Calculated properties

Compound; Symmetry; System; Functional; Remark; Result; experiment
Co-Mn compound CoMn; Pm-3m; (110) face, 4.0 Å film; PBEsol; -; work function 4.76 eV; -
Ti2HgSn; Pmmm; (110) surface, 7.3 Å film; revPBE; doubtful: it includes the strain energy of another functional's geometry; surface energy 0.87 J/m2; -
barium lead germanide Ba3Pb7Ge2; C2/m; -; LDA; -; computed band gap 0.00 eV; -
Cs-Na-Ba compound CsNa4Ba; P-6m2; -; PBE; -; computed band gap 0.00 eV; -
Li4Cd2SnPd; P4/mmm; -; LDA; -; computed band gap 0.00 eV; -
Cd2ZnHgSSe3; Pm; point defect Sb_Se (next to 1 Cd, 2 Hg and 1 Zn), 1 in 12; r²SCAN; doubtful: it includes the strain energy of another functional's geometry; substitution energy 1.94 eV; -
3R-MoSSe; R3m; nanosheet, 1 layer; PET-MAD-S 1.6+D3(BJ) (machine-learned potential); -; cleavage energy 0.47 J/m2; -
Fe2AlB2 MAB phase(100) surface; -; 4.3 Å film; r²SCAN; -; net moment 0.77 μB/atom; -
w-boron nitride; P63mc; -; PBE; -; volume 6.0 Å³/atom; BN (F-43m): volume = 5.91 Å³/atom (diffraction)
MoWN2; P-6m2; -; PBEsol; -; volume 10.0 Å³/atom; -
Cs4SnPb3I12; Pm; -; PET-OMat-S (machine-learned potential); -; bulk modulus 9 GPa; -
manganese nickel palladium germanide MnNi2Pd3Ge3; Amm2; -; PBEsol; -; "density 9.531 g/cm³; mean distance to the nearest neighbour 2.460 Å; lattice constant a 3.013 Å; lattice constant b 11.51 Å; lattice constant c 7.128 Å; mean distance from Mn to its 13 nearest neighbours 2.759 Å"; -
HfTi2TaSi8; Pm; neutral Si vacancy (site 4 of 8), 24-atom cell; PBE; -; "mean outward shift of the defect site's first shell of neighbours -0.027 Å; largest shift of a host atom 0.145 Å"; -
silver subfluoride (Ag2F); P-3m1; (11-20) face, 4.4 Å film; PBEsol; -; work function 4.46 eV; -
ordered Ta0.25Nb0.75; Fm-3m; -; PBE; -; lattice constant a 6.624 Å; -
C14 HfAl2; -; point defect Sc_Hf, 1 in 12; PBEsol; doubtful: it includes the strain energy of another functional's geometry; substitution energy -0.02 eV; -
Ta2O5; Cmmm; (010) surface, 13.1 Å film; optB88-vdW; -; electron affinity 4.91 eV; Ta2O5 (phase not stated): electron affinity = 3.3 eV
scheelite-type yttrium orthovanadate; -; -; PBE; -; energy of formation -3.01 eV/atom; -
Ge18SnC5; P31m; -; GFN1-xTB (tight binding); -; volume 19.3 Å³/atom; -
ZrSSe; P3m1; nanosheet, 2 layers; LDA; doubtful; electron affinity 5.57 eV; -
yttrium scandium indium nitride Y2Sc2InN5; I4/mmm; (110) face, 7.1 Å film; LDA; doubtful: it includes the strain energy of another functional's geometry; surface energy 1.23 J/m2; -
strontium titanium zirconium oxide Sr2TiZrO6; P4/mcc; -; PBEsol; -; highest zone-centre vibration of the computed cell 842.0 cm⁻¹; -
CsCl-type CoTi(110) surface; -; 6.3 Å film; EAM (force field); -; surface energy 1.70 J/m2; -
potassium sulfide (K2S); Fm-3m; (111) face, 12.9 Å film; LDA; -; surface energy 0.29 J/m2; -
calcium manganese silicide CaMnSi; P4/nmm; (100) face, 7.9 Å film; PBE; -; work function 3.30 eV; -
gallium aluminum phosphide Ga2AlP3; Cm; point defect Te_P (next to 1 Al and 3 Ga), 1 in 15; MACE-MPA-0 (machine-learned potential); -; substitution energy 0.48 eV; -
CdHgZnTe3; Imm2; (100) surface, 9.0 Å film; RPBE; doubtful: it includes the strain energy of another functional's geometry; surface energy 0.10 J/m2; -
BaSrTi2O6; I4mm; -; r²SCAN; -; computed band gap 2.28 eV; Ba0.5Sr0.5TiO3 (alloy, Pm-3m): optical gap = 3.2 eV (film, spin-coated at 8000 rpm on Si, annealed at 850 C, Tauc plot from reflectance)
InGaSe2; P63mc; sheet, 3 layers; SCAN; doubtful; electron affinity 4.24 eV; -
InGa3Sb2As2; Amm2; -; PBE; -; energy of formation -0.20 eV/atom; -
cesium lutetium sulfide CsLuS2; R-3m; (11-20) face, 4.0 Å film; HSE06@PBE; -; computed smallest direct gap 3.918 eV; -
W-Ag compound W3Ag; Pm-3m; point defect V_Ag^0, 32-atom cell; PBEsol; -; "mean outward shift of the defect site's first shell of neighbours -0.049 Å; largest shift of a host atom 0.049 Å"; -